Simulation summary

Q: What does HSE give for Mg4TeO7 in R3 (remark: doubtful: it includes the strain energy of another functional's geometry)?
A: The E_mix (ref. MgO2 and MgTe2, both Pa-3) is 265.2 meV atom⁻¹.

Task: estimate the SOGGA result for AgRhS2 in R3m.
Answer: lowest optical-branch frequency at the BZ center (negative for an imaginary mode) 29.26 cm^-1

Task: estimate the r2SCAN+SOC result for W5Mo in P4/mmm.
Answer: volume per atom 15.9 Å³ per atom

Task: estimate the r²SCAN result for SrGeN2 in I-42d.
Answer: volume per atom 14.4 Å³ per atom

Experiment gives YOF (R-3m) a volume of 13.10 Å³/atom (diffraction).
Task: estimate the PET-OMat-S (machine-learned potential) result for cubic yttrium oxide fluoride in F-43m.
Answer: volume per atom 13.2 Å³ per atom

Task: estimate the mBJ result for Pb2Ge2STe3 in R3m (+2.4% biaxial strain in the (0001) plane).
Answer: calculated minimum direct band gap 1.107 eV

Task: estimate the r2SCAN+D3(BJ)-ATM result for Mg2Si2GeO8 in C2 (remark: without LO-TO splitting).
Answer: highest Γ-point phonon frequency 799 cm^-1

Q: What does SevenNet-l3i5 (machine-learned potential) give for TiTaC in I41md?
A: The lowest optical-branch frequency at the BZ center (negative for an imaginary mode) is 118.0 cm^-1.

Task: estimate the SevenNet-l3i5 (machine-learned potential) result for Li5InO4 in P2/m.
Answer: bulk modulus B0 93 GPa

Task: estimate the HSE12 result for OsGaCl6 in R-3m (remark: not the ground state).
Answer: largest local spin magnetic moment μ_spin 0.871 μ_B

Q: What does r²SCAN give for Cd7S2Se2Te3 in C2/m?
A: The ⟨dNN⟩ (Cd site, 6-fold coordination) is 2.907 Å.

Q: What does MS-B86bl give for L12 PtPd3 in Pm-3m (-2% biaxial strain parallel to (001))?
A: The volume per atom is 14.6 Å³ per atom.

Task: estimate the revTPSS result for Al5P3As2 in Cm.
Answer: calculated bandgap 1.46 eV

Task: estimate the GGA-PBEsol result for Al5P2AsN2 in I-4m2 (remark: without LO-TO splitting).
Answer: highest Γ-point phonon frequency 599 cm^-1

Q: What does SevenNet-0 (machine-learned potential) give for Ca2Nb2O7 (calcium pyroniobate) in C2/m?
A: The bulk modulus B0 is 83 GPa.

Q: What does HSE give for Zn2Ge2P2SbAs in P1 (+2.4% biaxial strain parallel to (001))?
A: The maximum first-shell Zn–neighbour separation r_max is 2.649 Å and the relative change in the (001) interplanar spacing is -2.240 %.